According to rSCAN, iron disilicide (FeSi2) (space group #225) has a V/N of 12.8 Å^3/atom. In experiments on FeSi2 (P4/mmm), the volume is 12.88 Å³/atom (diffraction).
According to rVV10, C4H6Te4 (space group #14) has a density of states within about 0.4 eV of the Fermi energy of 0.136 states/eV per atom.
According to r2SCAN, corundum-type Mg4Ta2O9 (space group #165) (-0.75% (0001) biaxial strain) has a V/N of 10.6 Å^3/atom. Experiment gives unstrained Mg4Ta2O9 (P-3c1) a volume of 10.82 Å³/atom (diffraction).
At the r2SCAN level, Zn2In2As2SeS (space group Pm) (+2.25% shear strain between [100] and [010]) shows a mean nearest-neighbour distance of 2.479 Å, a shortest Zn–neighbor distance in the first coordination shell of 2.420 Å and a longest Zn–X distance (X = first-shell neighbor) of 2.584 Å.
According to PBEsol, SiS2 (space group C2/c) has a conduction-band effective mass of 0.54 m0.
According to TASK, AlO (space group Imm2) (-3% biaxial strain in the (010) plane) (remark: doubtful) has a harmonic average of the effective mass of holes over crystal directions of 1.014 m0.
According to MACE-MPA-0 (machine-learned potential), TiCo6Ge6 (titanium cobalt germanide) (space group #191) ([11-20] axis strained uniaxially by -3%) has a V/N of 13.0 Å^3/atom.
According to r2SCAN, Mn3Fe2Pt (space group P3m1) (remark: not the ground state) has a density of states within about 0.2 eV of the Fermi energy of 0.854 states/eV per atom, an electron spin polarization in an energy window around EF of -61.04 %, a GH of 41.35 GPa, a Hill Young's modulus EH of 109.7 GPa, an elastic constant C11 of 207.7 GPa and an elastic constant C12 of 59.69 GPa.
According to r2SCAN+rVV10, NaNCO (space group #63) (lattice fixed to that of AgNCO) has a K0 of 26 GPa.
According to r2SCAN, the Cr-Al compound CrAl3 (space group #139) ([001] axis strained uniaxially by -1%) (remark: not the ground state) has a total magnetic moment per atom of 0.65 μ_B/atom.
At the r2SCAN+rVV10 level, C4H8N2S2 (space group #15) shows a V/N of 9.2 Å^3/atom. Experimentally, it has a volume of 9.57 Å³/atom (273 K, diffraction).
At the HSE06+D3 level, Bi3SbSeTe5 (space group #160) (external pressure of 1 GPa) shows a calculated direct band gap of 0.644 eV.
According to LDA, the V-Mn-Pd compound VMnPd6 (space group #123) has a density of states within about 0.2 eV of the Fermi energy of 0.615 states/eV per atom, an electron spin polarization in an energy window around EF of 32.38 % and a maximum local spin moment of 3.720 μ_B.
According to TM, the U-Pt compound UPt (space group #63) (+2.4% (001) biaxial strain) (remark: doubtful: a label or description may not fit the structure that was computed) has a total magnetic moment per atom of 0.70 μ_B/atom. In experiments on unstrained UPt (CrB type, Cmcm), the saturation moment per atom is 0.1 μB (approximate, magnetization).
According to rVV10, In4Se5S3 (space group Cm) (Cm order with 52% unlike pairs) has an energy per atom referenced to the Cm-ordered phase with 44% unlike pairs of -3.005 meV per atom.
According to SCAN, Mn2C (space group Pnnm) (+0.8% uniaxial strain along [010]) has a total magnetic moment per atom of 1.73 μ_B/atom.
At the GFN1-xTB (tight binding) level, WS2 (space group P-6m2) (remark: doubtful: it relaxed to a cell whose proportions differ from the given one's by over 8%) shows a V/N of 18.3 Å^3/atom. Measurements on WS2 (R3m) find a volume of 17.74 Å³/atom (diffraction).
According to DD-RSH-CAM, GaSbSe (space group #8) (external pressure of 1 GPa) has a calculated E_gap of 1.71 eV.
According to WC, the Mg-Y-Al compound Mg2Y3Al (space group #164) has a density of states within about 0.2 eV of the Fermi energy of 0.961 states/eV per atom.
According to PBEsol, monoclinic disilver carbonate ([100] axis strained uniaxially by +0.75%) (remark: doubtful) has a harmonic average of the effective mass of holes over crystal directions of 1.067 m0.
According to r2SCAN+D3(BJ), BaP2O4H4 (space group Ccce) (+0.5% uniaxial strain along [001]) has a conduction-band effective mass of 0.72 m0.
According to RPA@r2SCAN, NiPbH6 (nickel lead hydride) (space group #166) has a ΔHf of 0.30 eV per atom.
According to PET-OMat-S (machine-learned potential), the Fe-Pt-Pd compound FePt2Pd (space group #47) has a lowest optical phonon frequency at Γ (imaginary shown as negative) of 87.77 cm⁻¹.
At the PBEsol level, USbBi (space group #129) shows a total magnetic moment per atom of 0.66 μ_B/atom.
At the r2SCAN level, BaIn4O7 (barium indium oxide) (space group #59) shows an absorption edge at α = 10 μm⁻¹ of 3.220 eV, a reflectance at 589 nm of 13.63 %, a refractive index at 589 nm of 2.170, an extinction coefficient at 589 nm of 0.014, a refractive index at 193 nm of 1.889 and an extinction coefficient at 193 nm of 0.629.
At the HSE06 level, CoGa2SSe3 (space group #1) (remark: not the ground state) shows a harmonic average of the effective mass of holes over crystal directions of 0.401 m0 and a maximum local spin moment of 2.570 μ_B.
At the mBEEF level, MgLa2SnO6 (magnesium lanthanum tin oxide) (space group #148) shows a V/N of 13.0 Å^3/atom.
According to PBEsol, MgMnSe2 (magnesium manganese selenide) (space group #115) (external pressure of 1.5 GPa) has a unit-cell parameter a of 4.132 Å, a unit-cell parameter c of 5.763 Å, a density of 4.002 g/cm^3, a mean nearest-neighbour distance of 2.506 Å, a shortest Mg–neighbor distance in the first coordination shell of 2.546 Å and a longest Mg–X distance (X = first-shell neighbor) of 2.546 Å.
At the MS0 level, the Nb-Mo compound NbMo7 (space group #123) (external pressure of 20 GPa) shows a V/N of 14.8 Å^3/atom.
At the MACE-MPA-0 (machine-learned potential) level, alpha-Ti3Au shows a ΔHf of -0.23 eV per atom.
According to r2SCAN+rVV10, C7H7NO2S4 (space group P21/c) (remark: doubtful) has a harmonic average of the effective mass of holes over crystal directions of 4.494 m0.
At the MGGAC level, Li4CuCl5 (lithium copper chloride) (space group #160) shows a conduction-band effective mass of 0.58 m0.